Computed values

lead uranate in Pbcm / HSE06+D3 / theoretical band gap 3.13 eV
CdO₆Sn₂Zn in R3 / HSE06 / theoretical band gap 2.72 eV
BrCd₂PSSeZn₂ in P2₁ / DD-r²SCANH with spin-orbit coupling / theoretical band gap 2.67 eV
O₄RhTa in I4₁md / HSE06 / theoretical band gap 2.72 eV
As₂GeSe₄ in R-3m / HSE06+D3 / theoretical band gap 0.71 eV
Hf₃MnSe₇ in P-3 / HSE06 / theoretical band gap 1.37 eV
SbSe₂ in C2/m / HSE06 / theoretical band gap 1.30 eV
Pb2TeO6 in P312 / HSE06 / theoretical band gap 2.25 eV
Br₁₂Ge₃Sc₂ in P-31m / r²SCAN+rVV10 / theoretical band gap 2.33 eV
Al₁₅Cu₃S₂₃Te in P1 / HSE06 / theoretical band gap 2.63 eV
AcN₃W in P4₁, non-spin-polarized / HSE06 / theoretical band gap 1.54 eV
Bi₂Ca₄O in Pnma / HSE06 with spin-orbit coupling / theoretical band gap 0.68 eV
Nb3F7 in Cmce / HSE06 / theoretical band gap 1.85 eV
AlAsGe₂O₁₆Ti₄ in Pmma / HSE06 / theoretical band gap 2.79 eV
Ba₃S₇Zr₂ in C2 / HSE06 / theoretical band gap 1.51 eV; vs measured: Ba3S7Zr2 (P42/mnm): band gap 1.28 eV (single crystal, 295 K, photoluminescence peak)
BaTcO3 in Pm-3m / HSE06 / theoretical band gap 2.74 eV
Ag₂₄As₇PS₃₂ in Cm / r²SCANh / theoretical band gap 1.59 eV
AlMgN₃Sn in Cc / HSE06 / theoretical band gap 3.13 eV
BaCuS₃Tm in P2₁/m / HSE06 (remark: 4f levels left out) / theoretical band gap 1.69 eV
AsB₆P₅ in C2 / r2SCAN / theoretical band gap 1.38 eV
NiO₇Y₄ in C2/m / HSE06 / theoretical band gap 2.96 eV
K8Sr8Sn8HCl38F in P1 / HSE06 / theoretical band gap 3.86 eV
Ba₈O₃₂PbSr₇ in P1 / HSE06 / theoretical band gap 4.42 eV
Cs₂Te₄TiZn in Fddd / r2SCAN / theoretical band gap 1.49 eV